Simulation summary

Compound	Space group	Case	Theory	Theoretical band gap [eV]	experiment
MoCuFeAl	P4mm, #99	-	HSE06 hybrid DFT	0.00	-
Ca3Pd6Sn2Pb	C2/m, #12	-	HISS	0.00	-
ordered Mg0.6Zn0.4Te	I-4m2, #119	under uniaxial strain of +2.25% in the [001] direction, other dimensions fixed	DFT-LDA	1.54	-
Al4PAsSb2	P3m1	-	r2SCAN meta-GGA	0.78	-
Ru7Al	P-6m2	-	HSEsol+SOC	0.00	-
Co4ZrTaSi4	Cmmm, #65	(001) in-plane biaxial strain of -1.6%	MS-B86bl	0.00	-
Hf2SnBi3	P-4m2, #115	-	HSE06 hybrid DFT	0.00	-
33R-silicon carbide	R3m, #160	(0001) in-plane biaxial strain of +3%	HSE06 hybrid DFT	2.70	unstrained SiC (33R, R3m): band gap = 3.0 eV
TaRh2B4	Immm	-0.75% uniaxial strain along [001]	r²SCAN+D3(BJ)+SOC	0.00	-
Be2Hg2ZnS5	I-4m2, #119	-3.6% axial strain in the [110] direction	HSE06 hybrid DFT	1.99	-
AgAl2AsSe2	I-4m2	-	LC-ωPBE	6.75	-
carbon	Fd-3m, #227	under uniaxial strain of -1.5% in the [110] direction, other dimensions fixed	PBEsol+D3	4.30	unstrained C (diamond, Fd-3m): band gap = 5.5 eV
Sc6Sn2N	Fm-3m	-	LAK	0.00	-
Rb2Na2MgZn3P4	Fmm2, #42	-	HSE06 hybrid DFT	1.34	-
HfVSe4	P2/m	-	HSE06+D3(BJ)	0.00	-
PbSnS2	P4/nmm, #129	-	TASK	0.45	PbSnS2 (Pnma): optical gap = 1.05 eV